DFT results

DFT-PBEsol predicts that rhombohedral GeSe (R3m) has a bulk modulus of 51 GPa. As measured, GeSe (Pnma) has a bulk modulus of 37.9 GPa.
PW91 predicts that CdCuS2 (R3m) (remark: doubtful: it includes the strain energy of another functional's geometry) has an energy of formation of -0.4 eV/atom.
DFT-PBEsol gives ordered Ge1.5Si1.5N4 (C2) (+1.2% isotropic strain within the (010) plane) a calculated band gap of 2.6 eV.
DFT-PBE gives Mg2Bi (I4/mmm) a volume of 26 Å³/atom.
MACE-MPA-0 (machine-learned potential) gives ordered Hf0.5Ti0.5O2 (Cmmm) an energy of formation of -3.4 eV/atom. Experiment gives Hf0.5Ti0.5O2 (orthorhombic alpha-PbO2 type, disordered, Pbcn) a formation enthalpy of -3.513 eV/atom (powder, 298 K, oxide-melt solution calorimetry with tabulated oxide enthalpies).
rSCAN gives elpasolite Cs2LiLaCl6 (Fm-3m) (at 2 GPa) a calculated band gap of 5.3 eV.
PBE+D3 gives Nowotny–Juza LiZnN (+0.8% isotropic strain within the (110) plane) a lowest optical phonon at the zone centre (negative if imaginary) of 345.6 cm⁻¹.
PBE+D3(BJ) gives GaS (R3m) (under uniaxial strain of +2.4% in the [0001] direction) a mean electron mass of 0.46 m_e.
DFT (LDA) gives cubic Laves phase HfW2 a density of states within about 0.2 eV of the Fermi level of 0.456 states/eV per atom.
DFT-PBEsol predicts that HfWO4 (Pc) (under uniaxial strain of +1% in the [001] direction) has a lattice constant a of 5.007 Å, a lattice constant b of 4.989 Å, a lattice constant c of 5.349 Å, a density of 10.86 g/cm³, a mean distance to the nearest neighbour of 2.038 Å and a shortest distance from W to its first shell of neighbours of 1.976 Å.
DFT-PBE gives La2Co2I (P-6m2) (remark: without LO-TO splitting) a top optical phonon of 258 cm-1.
DFT-PBEsol gives 6H-ZnSe (P63mc) (under uniaxial strain of -1.5% in the [1-100] direction) a lattice constant a of 3.941 Å, a lattice constant c of 19.58 Å, a density of 5.403 g/cm³, a mean distance to the nearest neighbour of 2.428 Å, a shortest distance from Se to its first shell of neighbours of 2.427 Å and a longest distance from Se to its first shell of neighbours of 2.442 Å. As measured, unstrained ZnSe (cubic, F-43m) has a density of 5.266 g/cm³ (300 K).
CHGNet 0.3.0+D3(BJ) (machine-learned potential) predicts that a two-dimensional crystal of Al4TeSe2S (+1.5% in-plane biaxial strain) (remark: without LO-TO splitting) has a top optical phonon of 387 cm-1.
PET-OMat-S (machine-learned potential) gives Co3Pd4Ni3 (Cm) (remark: without LO-TO splitting) a top optical phonon of 268 cm-1.
DFT-PBEsol predicts that ordered Na0.5Li0.5S (P3m1) has a volume of 19 Å³/atom.
DFT-r2SCAN predicts that RuMo3Si8 (Cmmm) (under uniaxial strain of -1% in the [010] direction) has a density of states within about 0.4 eV of the Fermi level of 0.283 states/eV per atom.